Task: estimate the HSE06@PBE result for Ge2ZrHfO6 in #123.
Answer: calculated smallest direct gap 2.739 eV

Task: estimate the WC result for PbCaSn2O6 in #121.
Answer: calculated smallest direct gap 1.933 eV

Task: estimate the TPSS result for MgZnO2 in #8 (under uniaxial strain of +2.4% in the [010] direction).
Answer: calculated smallest direct gap 1.912 eV
As measured, MgZnO2 (alloy, P63mc) has a band gap of 4.5 eV (film).

Task: estimate the DFT (PBEsol) result for Zr3Si3N8 in #166 (under uniaxial strain of +1% in the [11-20] direction).
Answer: calculated smallest direct gap 1.443 eV